Within r2SCAN+U, Sr2CrOsO6 (space group Pmma) is found to have a total magnetic moment per atom of 0.00 μB/atom. In the lab, Sr2CrOsO6 (R-3) shows a saturation moment per atom of 0.022 μB (polycrystal, 4.5 K, vibrating-sample magnetometry up to 35 T). Within r²SCAN, ZnInSnN3 (space group Cm) is found to have a total magnetic moment per atom of 0.00 μB/atom. Within r²SCAN, Li6FeCl8 (space group Fm-3m) is found to have a total magnetic moment per atom of 0.00 μB/atom. Li5AuAs2 (space group Pmma) was studied in r2SCAN+rVV10, where its total magnetic moment per atom equals 0.00 μB/atom. Within r2SCAN+D4, (HClO)2(Cl2) (space group P21/c) is found to have a total magnetic moment per atom of 0.00 μB/atom. Within r2SCAN+U, Cs2NiPdCl6 (space group P-3m1) is found to have a total magnetic moment per atom of 0.00 μB/atom. double perovskite Ba2YBiO6 (space group Fm-3m) was studied in r2SCAN+rVV10, where its total magnetic moment per atom equals 0.00 μB/atom. Within r²SCAN, body-centered orthorhombic BeH2 is found to have a total magnetic moment per atom of 0.00 μB/atom. HgWO4 (space group C2/c) was studied in HSE, where its total magnetic moment per atom equals 0.00 μB/atom. Within r2SCAN+rVV10, PrBO3 (space group Pnma) (remark: 4f moments left out) is found to have a total magnetic moment per atom of 0.00 μB/atom. Within r2SCAN+rVV10, Hg2NiPdS4 (space group P-1) is found to have a total magnetic moment per atom of 0.00 μB/atom. CaNiAl3Si (space group Cmcm) was studied in GGA-PBE, where its total magnetic moment per atom equals 0.00 μB/atom. Pb2LuSbO6 (space group C2) was studied in r2SCAN+rVV10, where its total magnetic moment per atom equals 0.00 μB/atom. Within r²SCAN, Cs2GaH4I (space group I-42m) is found to have a total magnetic moment per atom of 0.00 μB/atom. Within r2SCAN+U, Ba5V5O14 (space group P-3m1) (remark: the magnetic order is undecided) is found to have a total magnetic moment per atom of 0.29 μB/atom. Within PBE+U, CrNbVO6 (space group P42nm) is found to have a total magnetic moment per atom of 0.44 μB/atom. CsGeF5 (space group P63/m) was studied in GGA-PBE, where its total magnetic moment per atom equals 0.00 μB/atom. Ba2GaO3Cl (space group P4/nmm) was studied in r²SCAN, where its total magnetic moment per atom equals 0.00 μB/atom. BiHg3Se4Cl (space group P63mc) was studied in r2SCAN+D4, where its total magnetic moment per atom equals 0.00 μB/atom. Hf3Ti2Pt3C (space group Cmcm) was studied in r²SCAN, where its total magnetic moment per atom equals 0.00 μB/atom. Within r²SCAN, HfPtBe (space group P63/mmc) is found to have a total magnetic moment per atom of 0.00 μB/atom. CaTiAsH (space group P4/nmm) was studied in r²SCAN (remark: the magnetic order is undecided), where its total magnetic moment per atom equals 0.00 μB/atom. SmRhSe (space group F-43m) was studied in GGA-PBE (remark: 4f moments left out), where its total magnetic moment per atom equals 0.00 μB/atom. ThPt2 (space group Pnma) was studied in GGA-PBE, where its total magnetic moment per atom equals 0.00 μB/atom. Mn2Fe2Al (space group I4/mmm) was studied in r²SCAN, where its total magnetic moment per atom equals 0.00 μB/atom. TlBa2NbO6 (space group Fm-3m) was studied in HSE, where its total magnetic moment per atom equals 0.00 μB/atom. RbTaTe3 (space group C2221) was studied in r²SCAN, where its total magnetic moment per atom equals 0.00 μB/atom. CsGaHP3O10 (space group P2/c) was studied in r²SCAN, where its total magnetic moment per atom equals 0.00 μB/atom. Sc2BeB2C (space group Pmm2) was studied in r2SCAN+rVV10, where its total magnetic moment per atom equals 0.00 μB/atom. Within HSE06+D3, Gd2CBr2 (space group P-3m1) is found to have a total magnetic moment per atom of 2.80 μB/atom. V3O7 (space group P1) was studied in r²SCAN (remark: the magnetic order is undecided), where its total magnetic moment per atom equals 0.10 μB/atom. Fe4Se3Br2 (space group P4) was studied in r2SCAN+rVV10, where its total magnetic moment per atom equals 0.00 μB/atom.